Formula & Space group & System & experimental value & Method & Remark & Result \\
\hline
Sn3SiC2 & P3m1, trigonal & under an applied pressure of 8 GPa & - & r²SCAN & - & density of states within about 0.2 eV of the Fermi level 0.276 states/eV per atom \\
HgBr & I4/mmm, tetragonal & uniaxial strain ε = -1.6% along [100] & - & rev-vdW-DF2 & - & electron effective mass 0.32 electron masses \\
Ga4AlPAs4 & R3m & - & - & GFN1-xTB (tight binding) & - & volume 23.2 Å³ per atom \\
δ-GaSe & P6_3mc, hexagonal & uniaxial strain ε = -0.5% along [11-20] & GaSe (P63mc): hole mass = 1.33 m_e (film, 2 layers, in the basal plane, room-temperature ARPES) & rev-vdW-DF2 & - & hole mass (harmonic mean over directions) 0.197 m_e; energy relative to the unstrained cell 0.181 meV/atom; uniaxial stress, positive in tension -0.417 GPa \\
Sc2In2AlN5 & R3m, rhombohedral & (0001) in-plane biaxial strain of +2.4% & - & PET-OMat-S (machine-learned potential) & - & volume 11.9 Å³ per atom \\
SnSi4C5 & P3m1, trigonal & - & - & GGA-PBEsol & - & lattice constant a 3.175 Å; lattice constant c 13.07 Å; density 4.238 g/cm³; mean distance to the nearest neighbour 1.903 Å \\
Hf2SC MAX phase & P63/mmc & - & - & MACE-MPA-0 (machine-learned potential) & - & formation energy -1.38 eV per atom \\
2H-CuAlO2 & - & uniaxial strain ε = -1.5% along [0001] & unstrained CuAlO2 (P63/mmc): volume = 9.99 Å³/atom (diffraction) & CHGNet 0.3.0 (machine-learned potential) & - & volume 10.2 Å³ per atom \\
vacancy-ordered double perovskite K2SnBr6 & Fm-3m, cubic & under an applied pressure of 2 GPa & - & r²SCAN & doubtful & hole mass (harmonic mean over directions) 0.952 m_e \\
HfZn2Ga & P4/mmm & - & - & PET-OMat-S (machine-learned potential) & - & elastic constant C44 65.37 GPa; Poisson's ratio (Hill average) 0.271; longitudinal speed of sound in a polycrystal 4.295 km/s; transverse speed of sound in a polycrystal 2.408 km/s; elastic Debye temperature 313.6 K \\
SnGeSb4Te8 & Cm, monoclinic & - & - & PET-OMAD-S (machine-learned potential) & - & lowest optical phonon at the zone centre (negative if imaginary) -53.44 cm⁻¹ \\
Laves phase RbBi2 & - & - & - & GGA-PBEsol & - & bulk modulus 32 GPa \\
Sr2CaO3 & P-3m1, trigonal & - & - & revPBE+D3 & without LO-TO splitting & highest zone-center phonon 471 cm⁻¹ \\
Cd4S3Se & Pm, monoclinic & - & - & PBEsol+D3(BJ) & - & volume 24.6 Å³ per atom \\
InGaS2 & P-3m1, trigonal & (0001) in-plane biaxial strain of +1.5% & - & PBE+D3(BJ) & - & lowest optical phonon at the zone centre (negative if imaginary) 19.20 cm⁻¹ \\
VTiCN & P4/mmm, tetragonal & +2% uniaxial deformation along [001], cell otherwise fixed & - & LDA & doubtful & energy relative to the unstrained cell 7.427 meV/atom \\
B2 NiMn & - & - & volume = 13.23 Å³/atom (diffraction) & LDA & - & volume 11.3 Å³ per atom \\
Bi2O3 & Fd-3m & - & Bi2O3 (P-421c): volume = 16.91 Å³/atom (diffraction) & LDA & - & volume 16.6 Å³ per atom \\
La2InFeO6 & R-3, rhombohedral & - & - & GGA-PBEsol & - & magnetic moment 0.50 μB per atom \\
rock salt SnSb & Fm-3m, cubic & - & - & PET-MAD-S 1.6 (machine-learned potential) & - & formation energy 0.03 eV per atom \\
1T-PtTe2 & - & +2% biaxial strain in (10-10), no Poisson relaxation & - & PBE+D3(BJ) & - & lowest optical phonon at the zone centre (negative if imaginary) 95.93 cm⁻¹ \\
Li2FeBO4 & Pc & - & - & PBE+U & - & lattice constant a 4.788 Å; lattice constant b 5.111 Å; lattice constant c 7.793 Å; β of the conventional cell 127.7 ° \\
HfZrS4 & P2/m, monoclinic & +2% biaxial strain in (100), no Poisson relaxation & - & WC & - & hole mass (harmonic mean over directions) 0.691 m_e \\
Cd2LiGe & F-43m, cubic & - & - & r²SCAN & - & formation energy -0.03 eV per atom \\
RhIrO4 & Cmmm, orthorhombic & - & - & LAK & - & density of states within about 0.2 eV of the Fermi level 0.510 states/eV per atom \\
TaWS4 & P2/m, monoclinic & - & - & PBE+D3(BJ) & - & mean distance from the W site to its 6 nearest neighbours 2.429 Å \\
LaCo9Ge4 & I4/mcm, tetragonal & - & a = 7.983, c = 11.874 Å (polycrystal, 295 K, powder XRD) & GGA-PBE & - & lattice constant a 7.912 Å; lattice constant c 11.85 Å \\
CdMnSSe & Cm, monoclinic & +2.4% [010]/[001] shear strain & - & WC & - & largest spin moment on one atom 4.000 μB \\
CuSiP2 & I-42d, tetragonal & - & - & GGA-PBEsol & - & density of states within about 0.2 eV of the Fermi level 0.557 states/eV per atom \\
Pt2Cu3Al5 & P4/mmm, tetragonal & (001) in-plane biaxial strain of +0.75% & - & revPBE & doubtful & density of states within about 0.2 eV of the Fermi level 0.316 states/eV per atom \\
Mn3Co3Pt2 & P4mm, tetragonal & (001) in-plane biaxial strain of -2% & - & r²SCAN & not the ground state & volume 13.4 Å³ per atom \\
In4As3Sb & Cm, monoclinic & +1.6% uniaxial deformation along [100], cell otherwise fixed & - & GGA-PBEsol & - & energy relative to the unstrained cell 2.200 meV/atom; uniaxial stress, positive in tension 1.480 GPa \\